| compound | space group | case | functional | remark | result | measured |
|---|---|---|---|---|---|---|
| NbV2C3 | Immm | - | DFT-PBEsol | - | V–neighbour distance averaged over the 6 closest atoms 2.104 angstrom | - |
| orthorhombic NaNO$_{2}$ | Imm2, #44 | (0 1 0) face, 10.8 Å film | LAK | - | valence band maximum below the vacuum level 6.68 eV | - |
| rhombohedral Sb$_{2}$SeTe$_{2}$ | R3m, #160 | two-dimensional (2D) nanosheet, 2 layers | r2SCAN+D3(BJ) | - | conduction-band effective mass 0.12 m_0 | - |
| rhombohedral ordered Mg$_{0.5}$Zn$_{0.5}$SnO$_{3}$ | R3, #146 | $\mathrm{V_{Sn}}^{0}$ (site 1 of 2), 40-atom cell | hybrid DFT (HSE06) | - | calculated widest gap in the density of states around E$_{F}$ 1.780 eV; calculated highest occupied to lowest unoccupied eigenvalue gap 0.000 eV; cell spin magnetic moment 4 μB; maximum site-projected spin moment 0.644 μB | - |
| monoclinic ordered Sc$_{0.4}$In$_{0.4}$Ga$_{0.2}$N | Cm, #8 | $\mathrm{S_{N}}$ (site 4 of 5), 1 in 15 | DFT-PBE | - | calculated widest gap in the density of states around E$_{F}$ 1.445 eV; calculated highest occupied to lowest unoccupied eigenvalue gap 0.000 eV | - |
| monoclinic W$_{6}$Ti | C2/m, #12 | (1 1 0) face, 4.3 Å film | DFT-PBEsol | - | vacuum work function 4.55 eV | - |
| tetragonal Al$_{4}$CuIr | I422, #97 | - | DFT-PBE | - | frequency of the lowest Γ-point optical mode (negative values denote imaginary frequencies) 125.2 cm-1 | - |
| orthorhombic NbHfN$_{2}$ | Pmma, #51 | $\mathrm{Nb_{Hf}}^{0}$, 32-atom cell, from the pure elements | PET-MAD-S 1.6 (machine-learned potential) | - | formation energy 1.05 eV | - |
| rhombohedral MoWC | R3m, #160 | - | PET-OMat-S (machine-learned potential) | - | mean atomic volume 12.5 Å^3/atom | - |
| tetragonal RuPbO$_{4}$ | P$\bar{4}$2$_{1}$m, #113 | (1 0 0) face, 9.5 Å film | DFT (LDA) | doubtful: it includes the strain energy of another functional's geometry | surface energy σ 0.71 J/m2 | - |
| monoclinic ordered W$_{0.5}$Mo$_{0.5}$Te$_{2}$ | C2/m, #12 | - | DFT (LDA) | doubtful: it includes the strain energy of another functional's geometry | formation energy from the elements -0.19 eV atom⁻¹ | - |
| rhombohedral PbBrI | R3m, #160 | two-dimensional (2D) nanosheet, 3 layers | vdW-DF-cx | doubtful | E$_{vac}$ − E$_{CBM}$ 3.93 eV | - |
| ilmenite TiCdO$_{3}$ | - | - | DFT-PBEsol | - | mean atomic volume 11.8 Å^3/atom | volume 11.85 Å³/atom (diffraction) |
| pyrochlore La2Ti2O7 | Fd-3m | Nb substituting for Ti, 1 in 8 | DFT-PBEsol | - | a-axis lattice constant 10.41 angstrom; avg. dopant–NN distance (6 neighbors) 1.999 angstrom; relative change in mean atomic volume 1.027 % | - |
| 2H-SiC | P6$_{3}$mc, #186 | (10$\bar{1}$0) face, 5.3 Å film, hydrogen-capped | HSE06@PBE | - | calculated E$_{g}$^dir 4.653 eV | bulk SiC (3C, F-43m): smallest direct gap 6.0 eV (298 K) |
| monoclinic NiPdSi$_{2}$ | P2$_{1}$, #4 | (0 0 1) face, 9.3 Å film | DFT (r2SCAN) | doubtful: it includes the strain energy of another functional's geometry | surface energy σ 0.64 J/m2 | - |
| baddeleyite-type TaNO | - | (0 0 1) face, 10.3 Å film | DFT-PBEsol | - | valence band maximum below the vacuum level 6.98 eV | - |
| trigonal ordered In$_{0.5}$Ga$_{0.5}$As | P3m1, #156 | $\mathrm{Ga_{As}}^{0}$ (next to 4 In), 32-atom cell, from the pure elements | revTPSS | doubtful: it includes the strain energy of another functional's geometry | formation energy 1.45 eV | - |
| Bi3SbS6 | - | sheet | DFT-PBEsol | doubtful | valence band maximum below the vacuum level 6.14 eV | - |
| 1T-VTe2 | P-3m1 | sheet, 1 layer | optB86b-vdW | - | net magnetization 0.20 μB/atom | - |
| monoclinic PdTiSi$_{2}$ | P2$_{1}$/m, #11 | (0 1 0) face, 7.0 Å film | DFT-PBEsol | - | ⟨d$_{NN}$⟩ 2.418 angstrom; extent of the slab's atomic coordinates along the surface normal 5.646 angstrom; closest atom–atom distance 2.318 angstrom | - |
| rhombohedral GaInS$_{3}$ | R3c, #161 | (11$\bar{2}$0) face, 6.4 Å film | DFT-PBEsol | - | valence band maximum below the vacuum level 6.30 eV | - |
| FeSbAs | Pmn21 | (100) surface, 6.1 Å film | DFT-PBEsol | doubtful | vacuum work function 4.29 eV | - |
| BiSbSeTe$_{2}$ | - | $\mathrm{Te_{Se}}^{0}$ in a sheet, 35-atom cell, from the pure elements | DFT-PBE | - | formation energy 0.42 eV | - |
| orthorhombic SnPbS$_{2}$ | Amm2, #38 | (0 1 0) face, 8.1 Å film | DFT-PBEsol | - | surface energy σ 0.36 J/m2 | - |
| orthorhombic LuMg$_{2}$B$_{6}$ | Cmmm, #65 | - | DFT-PBEsol | - | density of states N(E) averaged over approximately E$_{F}$ ± 0.4 eV 0.194 states/eV per atom | - |
| beta-GaS | P63/mmc | - | rev-vdW-DF2 | - | calculated widest gap in the density of states around E$_{F}$ 1.532 eV; calculated highest occupied to lowest unoccupied eigenvalue gap 1.532 eV | band gap 2.5 eV |
| wurtzite CdS | P63mc | (10-10) surface, 7.3 Å film | DFT-PBE | - | valence band maximum below the vacuum level 5.95 eV | CdS (P63mc): ionisation energy 7.21 eV |
| tetragonal ordered Hf$_{0.5}$Zr$_{0.5}$SiO$_{4}$ | I$\bar{4}$m2, #119 | $\mathrm{V_{Si}}^{0}$ (site 1 of 2), 36-atom cell | TPSS | - | cell spin magnetic moment 4.001 μB; maximum site-projected spin moment 0.718 μB | - |
| B19 Mg$_{0.5}$Cd$_{0.5}$ | - | (1 1 0) face, 6.9 Å film | DFT (r2SCAN) | doubtful: it includes the strain energy of another functional's geometry | surface energy σ 0.80 J/m2 | - |
| rhombohedral ordered Ge$_{0.125}$Si$_{0.875}$ | R3, #146 | $\mathrm{C_{Ge}}$, 1 in 4 | SevenNet-0 (machine-learned potential) | - | substitution energy E$_{sub}$ 1.02 eV | - |
| HfZr3 | P63/mmc | - | DFT-PBE | doubtful: it includes the strain energy of another functional's geometry | formation energy from the elements 0.01 eV atom⁻¹ | - |